formula & symmetry & system & theory & remark & result & measured \\
\hline
HCdOCl & P63mc & - & PBE+D3 & - & calculated largest gap near E_F 2.569 eV; calculated energy of the lowest unoccupied state relative to the highest occupied state 2.569 eV & - \\
MgCaF4 & P4/mmm, no. 123 & Si-on-Ca substitution, 1 in 4 & HSE06@PBE & - & calculated largest gap near E_F 5.767 eV; calculated energy of the lowest unoccupied state relative to the highest occupied state 5.767 eV & - \\
ordered Cd0.25Zn0.75O & P3m1, no. 156 & neutral Zn-on-Cd antisite, 32-atom cell & HSE06@PBE & - & calculated largest gap near E_F 1.960 eV; calculated energy of the lowest unoccupied state relative to the highest occupied state 1.960 eV & Cd0.25Zn0.75O (alloy, P63mc): band gap 2.46 eV (film, near-band-edge luminescence) \\
cubic ZnTe & - & - & HSE06@PBE & - & calculated largest gap near E_F 1.985 eV; calculated energy of the lowest unoccupied state relative to the highest occupied state 1.985 eV & band gap 2.26 eV (298 K) \\
GaInO3 & Cm, no. 8 & neutral In-site vacancy (4-fold site), 30-atom cell & HSE06@PBE & doubtful & calculated largest gap near E_F 0.964 eV & undoped GaInO3 (β-Ga2O3 type, C2/m): band gap 3.3 eV (approximate) \\
GaAlAsP & Pm & - & HSE06@PBE & - & calculated largest gap near E_F 1.985 eV; calculated energy of the lowest unoccupied state relative to the highest occupied state 1.985 eV & - \\
Zn2BeMg2S5 & R3m, no. 160 & As-on-S substitution (next to 1 Be and 3 Zn), 1 in 20 & LDA & doubtful: the moment doesn't fit the electron count, so bands are partly filled on this k-mesh & calculated largest gap near E_F 1.965 eV; calculated energy of the lowest unoccupied state relative to the highest occupied state 0.000 eV & - \\
InLiO2 & I41/amd, no. 141 & Mg-on-Li substitution, 25% Mg & r²SCAN+D3(BJ)-ATM+SOC & - & calculated largest gap near E_F 1.970 eV; calculated energy of the lowest unoccupied state relative to the highest occupied state 0.000 eV & undoped InLiO2 (tetragonal, I41/amd): band gap 4.0 eV (powder, UV-vis diffuse reflectance) \\